HSE03 predicts that CdAl2O4 (cadmium aluminate) [Imma, No. 74] has a calculated smallest direct gap of 3.633 eV, a directionally averaged hole effective mass (harmonic mean) of 1.087 m_0, an arithmetic mean of the Voigt and Reuss shear moduli of 91.45 GPa, a modulus of elasticity (Hill average) of 237.5 GPa, a Hill-averaged Poisson ratio of 0.299 and a longitudinal acoustic velocity (polycrystalline average) of 7.837 km/s. revTPSS predicts that PdPt2Sb2 [R-3m, No. 166] (+2% [11-20] uniaxial strain) has an electronic DOS in a window of about ±0.2 eV centered on the Fermi energy of 0.367 states/eV per atom. MACE-MPA-0 (machine-learned potential) predicts that Sc3BiO [Pm-3m, No. 221] has a V/N of 18 Å^3/atom. HSE06 hybrid DFT predicts that Mg4La4Al3CdIn4 [P-43m, No. 215] has a calculated band gap of 0.0 eV. optB88-vdW predicts that an atomically thin sheet of GeBiSbS4 has an E_vac − E_VBM of 5.7 eV. rVV10 predicts that C5H4I2OS2 [C2/c, No. 15] has a m_e* of 1.00 m_0. HSE06 hybrid DFT predicts that LiErNiSn [F-43m, No. 216] (remark: doubtful) has a calculated band gap of 0.5 eV. DFT (PBEsol) predicts that Sr4AsBr5 [C2/m, No. 12] has a calculated band gap of 1.8 eV. PBEsol+SOC gives TaIr2 [Fd-3m, No. 227] an electronic DOS in a window of about ±0.2 eV centered on the Fermi energy of 1.009 states/eV per atom. r2SCAN meta-GGA gives Nb6InGa [Pm-3, No. 200] an a-axis lattice constant of 5.233 Å, a crystallographic density D_x of 8.600 g/cm³ and a nearest-neighbor distance averaged over all atoms of 2.638 Å. rev-vdW-DF2 predicts that GeBi4Se7 [P-3m1, No. 164] has a V/N of 28 Å^3/atom. r²SCAN-L predicts that CoNiAl2 [Pmma, No. 51] (fixed RhNiAl2 cell) has a calculated band gap of 0.0 eV. As measured, Fe3Sn2 (rhombohedral, R-3m) at ambient pressure has an ordered moment of 2.02 μB (for Fe, 4.2 K). DFT (PBEsol) predicts that Fe3Sn2 [R-3m, No. 166] (at p = 6 GPa) has an electronic DOS in a window of about ±0.2 eV centered on the Fermi energy of 0.684 states/eV per atom, a near-E_F spin polarization of -1.53 % and a largest atomic spin magnetic moment of 1.979 μ_B. HSE06 hybrid DFT predicts that ZnGa2SnN4 [Pm] has a calculated smallest direct gap of 1.540 eV and a directionally averaged hole effective mass (harmonic mean) of 0.486 m_0. r2SCAN meta-GGA predicts that La6GeTe3S2 [C2/m, No. 12] (+2.4% [010] uniaxial strain) has a V/N of 31 Å^3/atom. Experimentally, SrCu2SiS4 (P3121) has a band gap of 3.04 eV (powder, 295 K, diffuse reflectance). r2SCAN meta-GGA predicts that SrCu2SiS4 [P-42c, No. 112] has a calculated band gap of 1.1 eV.